First-principles data

r²SCAN predicts that Cs2KAsF6 (Fm-3m) has a calculated band gap of 5.1 eV.

r²SCAN predicts that hafnium palladium silicide (HfPdSi) (No. 62) ((001) plane strained biaxially by +3%) has an average volume per atom of 17 Å³/atom. In the lab, unstrained HfPdSi (Pnma) shows a volume of 16.05 Å³/atom (diffraction).

SOGGA predicts that NaCuCoTeSe (P3m1) (on the lattice of NaCuMnTeSe) has a N(E) within ~0.4 eV of EF of 0.870 states/eV per atom, a spin polarisation in the vicinity of the Fermi level of -50.02 % and a highest spin moment of any atom of 2.029 μB.

HSE predicts that UCu2P2O10 (C2/m) (+3% biaxial strain in the (010) plane, other dimensions held) has a calculated band gap of 3.7 eV.

HSE predicts that intermetallic Pd2Pb (No. 194) has a N(E) within ~0.2 eV of EF of 0.361 states/eV per atom.

GGA-PBEsol gives lead metaantimonate (No. 162) an average volume per atom of 15 Å³/atom. Experimentally, it has a volume of 14.49 Å³/atom (diffraction).

rev-vdW-DF2 gives molybdenum diphosphide (No. 36) (at a pressure of 9 GPa) a calculated band gap of 0.0 eV. As measured, MoP2 (orthorhombic Cmc21) at ambient pressure has a band gap of 0 eV (metallic, no gap).

PET-OMat-S (machine-learned potential) gives intermetallic Nb5Mo (No. 65) (remark: without LO-TO splitting) a highest Γ-point phonon frequency of 235 cm⁻¹.

EAM (force field) gives intermetallic TaAg3 (No. 225) an average volume per atom of 18 Å³/atom.

MACE-MPA-0 (machine-learned potential) gives calcium magnesium zirconium oxide (CaMgZr2O6) (No. 31) an average volume per atom of 13 Å³/atom.

TASK predicts that intermetallic Sr2CdBi2 (No. 36) has a direction-averaged hole mass mh (harmonic mean) of 0.191 m0.

revTPSS predicts that intermetallic VMo5Sn2 (No. 115) (remark: doubtful: it includes the strain energy of another functional's geometry) has a formation energy of -0.1 eV atom⁻¹.